With a learned potential, Reuss's bound at 300 K, on a structure that the potential relaxed and DFT didn't, we obtain for cubic PrNi₄In (F4̄3m) a Reuss bulk modulus at 300 K from a machine-learning interatomic potential of 120.6 GPa. Experimentally, EuCd2Sb2 (P-3m1) has a saturation moment per atom of 1.4 μB (trigonal, single crystal, in a saturating field, 2 K, isothermal magnetisation). Calculations on trigonal EuCd₂Sb₂ (P3̄m1) with r2SCAN+rVV10 (remark: the magnetic order is undecided) yield a maximum magnetic moment on an individual atom of 6.90 Bohr magnetons, a magnetization of 0.56 T, an abs((N_↑ − N_↓)/(N_↑ + N_↓)) at EF of 70 % and a FM stabilisation energy against the most favourable competing order of 2 meV per magnetic atom. With band alignment (HSE06, as a correction to r2SCAN+rVV10), we obtain for a (110)-oriented chalcopyrite CuInTe₂ surface (against: TiO2) an E_CBM − E_CBM(rutile TiO₂) at the HSE06 level of 0.80 eV, a VBO relative to rutile TiO₂ (HSE06, positive for a VBM below that of the rutile) of -3.17 eV and a min(CBO, VBO) with respect to rutile TiO₂ (HSE06) of -3.17 eV. When BaZn2As2 (tetragonal ThCr2Si2-type (beta), I4/mmm) is measured, the band gap is 0.23 eV (ceramic, four-probe dc conductivity). Calculations on α-BaZn₂As₂ with HSE06 yield a calculated energy band gap of 0.73 eV. Calculations on a (100)-oriented orthorhombic Be₃Te₂Se surface (Cmc2₁) with DD-RSH-CAM, with the vacuum from r2SCAN yield a DD-RSH-CAM ionization potential of the most stable surface of 5.93 eV and a depth of the DD-RSH-CAM conduction band minimum below the vacuum level of 2.45 eV. Calculations on monoclinic ScOF with HSE06 yield a calculated energy band gap of 6.40 eV. When Na2S2O3 (monoclinic, P21/c) is measured, the formation enthalpy is -1117 kJ/mol (298 K). With r²SCAN, we obtain for orthorhombic Na₂S₂O₃ (Pnma) a ΔHf of -1.54 eV atom⁻¹. With rev-vdW-DF2, we obtain for the (0001) surface of Cu2HfCl6 (P-3) an E_vac − E_VBM of 6.04 eV. Calculations on Tl3AgO2F4 (P21/m) with r2SCAN+rVV10 yield a V/N of 15.2 Å³ per atom. With PBEsol, we obtain for InP on GaIn3As3Sb at −1.2% strain, cation first a magnitude of the barrier strain of 2.35 %. With VASP (PBEsol with hybrid band edges), we obtain for AlP doped to 10^17.23 cm⁻³ with beryllium, grown at 650 °C in 10^−1 bar of hydrogen with the anion chemical potential a fraction 0.57 of the way from the anion-poor to the anion-rich limit, and subsequently annealed at 550 °C a common logarithm of the number of holes per cubic centimeter of 15.85, a log₁₀ of the concentration of compensating charges in cm⁻³ of 16.89 and a dopant supersaturation of -0.273 eV. Calculations on a (110)-oriented cubic Pb₃Sn surface (Pm3̄m) with r2SCAN+rVV10 yield a surface energy per unit area of 0.49 J/m^2. In the lab, LaGaO3 (Pnma) shows a band gap of 4.4 eV (orthorhombic perovskite). Calculations on orthorhombic perovskite LaGaO₃ with an optimally tuned hybrid with spin-orbit coupling yield a calculated energy band gap of 5.97 eV. Calculations on a hydrogen interstitial defect in orthorhombic SrLaAl₆ (Amm2) with r²SCAN yield a H–host binding energy for a single guest atom of 0.38 eV, a volume occupied by a single inserted H atom of 0.3 Å^3 and a change in total magnetization of the cell upon insertion of one H atom of 0.00 Bohr magnetons. With our DFT code (r2SCAN), we obtain for BP (dopant: Be, doping density: 10^19.1/cm³, growth: 1100 °C at anion share 0.7) (remark: in holes, at the solubility limit) a doping limit in cm⁻³ (log10) of 18.62. Calculations on V2Co2B6H (Amm2) with r²SCAN yield a V/N of 7.2 Å³ per atom. Calculations on Hf2Br6Cl (P-1) with vdW-DF-cx yield a ΔHf of -1.42 eV atom⁻¹. With r²SCAN, we obtain for HfO2: polar orthorhombic HfO2 with 1 Si, 1 Y and 1 H added, and 2 Hf removed, structure 9f6673 an energy difference ΔE with respect to the starting configuration of -0.46 eV. Calculations on hexagonal BaAlGe (P6̄m2) with r2SCAN+rVV10 yield a net magnetic moment μ of 0.00 μB/atom. With PBE, we obtain for TiAsS (Immm) a V/N of 16.9 Å³ per atom. Calculations on CdGa2Se2S2 (P21) with HSE06+D3 yield a V/N of 23.3 Å³ per atom. When ZrIr2 (Fd-3m) is measured, the volume is 16.61 Å³/atom (diffraction). Calculations on C15 ZrIr₂ (compare: structure) with PBEsol yield a V0 (PBEsol) of 16.52 Å³ per atom and an energy of formation ΔEf (GGA-PBEsol) of -0.683 eV atom⁻¹. With r²SCAN, we obtain for cubic BeAl₂S₄ (Fd3̄m) a ΔHf of -1.23 eV atom⁻¹. Calculations on the (100) surface of MgPdAuIn (P4/nmm) with learned potential, on a structure that it relaxed and DFT didn't yield a MLIP adsorption energy E_ads of C at the MLIP-relaxed geometry of 3.89 eV, a ΔE_ads of CH₃ (ML potential for both geometry optimisation and energy) of 1.12 eV and an adsorption energy difference E_ads(C) − E_ads(CH₃) from MLIP relaxations of 2.77 eV. Calculations on rhombohedral Na₂SiTeO₆ (R3) with r²SCAN yield a ρ of 4.35 g/cm³, a formation energy with respect to competing phases of 24 meV/atom and an E_coh of 4.59 eV atom⁻¹. Calculations on monoclinic LiTb₃MgNi₃ (Cm) with PBEsol (remark: 4f moments left out) yield a net magnetic moment μ of 0.00 μB/atom. Calculations on LaIr2Ga2 (P4/nmm) with LDA yield a ΔHf of -0.72 eV atom⁻¹. With r2SCAN+rVV10, we obtain for hexagonal RhB (P6̄m2) a calculated energy band gap of 0.00 eV. Calculations on Sm2YbCF4 (R-3m) with r²SCAN yield a V/N of 15.3 Å³ per atom. Calculations on cubic LuPt (Pm3̄m) with PBE yield a V/N of 20.2 Å³ per atom. Calculations on tetragonal ReO(PO₄) (P4/n) with r²SCAN yield a V/N of 11.8 Å³ per atom. Calculations on GaSe (dopant: Cd, doping density: 10^17.68/cm³, growth: 900 °C at anion share 0.77) with HSE06 defect energies in mass action (remark: in holes, at the solubility limit) yield a doping limit in cm⁻³ (log10) of 16.16.